Y2Ru3Ni (space group R-3m), on the lattice of Sc2Ru3Ni / r2SCAN / ρλ along the c-axis 73.23 10⁻¹⁶ Ω m²
ordered W0.5Mo0.5O2 (space group Cmmm) / LDA / near-Fermi-level density of states (DOS, window half-width ≈ 0.2 eV) 0.296 states/eV per atom
Zr2AgAuZn2 (space group P-6m2), at 7.5 GPa / PET-MAD-S 1.6 (machine-learned potential) / atomic volume 16.8 Å3/atom
Nb2WB6 (space group R-3m) / SCAN+rVV10 / atomic volume 9.0 Å3/atom
Cd4SSe2Te (space group P-4m2) / r2SCAN / effective mass of electrons 0.10 m_0
WC-type niobium nitride (space group P-6m2) / PBEsol / atomic volume 10.7 Å3/atom; vs expt.: volume 10.44 Å³/atom (diffraction)
InB4N5 (space group I-4m2) / r2SCAN / minimum optical phonon frequency ω_min at the Γ point (imaginary modes negative) 131.4 1/cm
Ti2Ru3 (space group I4/mmm) / HSE06 / computed band gap 0.00 eV
Mn2FeB2 (space group Cmmm) / r2SCAN+rVV10 / atomic volume 9.0 Å3/atom
c-boron phosphide, +2% uniaxial strain along [110], other dimensions held / PBEsol (remark: without LO-TO splitting) / highest Γ-point phonon frequency 804 1/cm; vs expt.: unstrained BP (zinc blende, F-43m): highest zone-centre phonon 794 cm⁻¹ (300 K, Raman scattering)
MoP (space group P-6m2), +1% biaxial strain in the (11-20) plane / HSE06 / near-Fermi-level density of states (DOS, window half-width ≈ 0.2 eV) 0.290 states/eV per atom / average v_F 7.842 10⁵ m/s / strain-induced change in total energy 4.689 meV per atom / half-trace of the in-plane stress tensor (compression negative) 5.287 GPa
Ti2SiGe (space group P2/m) / optB88-vdW (remark: doubtful: it includes the strain energy of another functional's geometry) / ΔH_f -0.45 eV per atom
SnTe3 (space group P4/mmm) / LDA / atomic volume 30.3 Å3/atom
ordered K0.5Li1.5O (space group Pn-3m) / PBEsol (remark: doubtful: the cell and its end members may not have kept one structure) / alloy formation enthalpy from the Fm-3m parent compounds Li2O and K2O 431.7 meV per atom
ZnSbS (space group Pmn21), on the lattice of CoSbS / AM05 / computed band gap 0.00 eV
ScPtZn2 (space group Fm-3m) / r2SCAN / near-Fermi-level density of states (DOS, window half-width ≈ 0.2 eV) 0.329 states/eV per atom / average v_F 6.952 10⁵ m/s / unscreened plasma energy averaged over polarisation directions 5.367 eV / product of resistivity and electron mean free path, averaged over directions 12.50 10⁻¹⁶ Ω m²